Calculated properties

InP in I4/mcm by GGA-PBEsol → V/N 20 Å3/atom [experiment: InP (F-43m): volume 25.27 Å³/atom (diffraction)]
Pb2ZnS2Se in I-4m2 by GGA-PBEsol → V/N 29 Å3/atom
ScInO3 in R32, -0.5% [1-100] uniaxial strain by GGA-PBEsol → E(ε) − E(0) 0.194 meV atom⁻¹, uniaxial stress (+ tensile, − compressive) -0.977 GPa
B2 YRh in Pm-3m by LDA (remark: without LO-TO splitting) → highest-frequency Γ mode without LO–TO splitting 148 cm⁻¹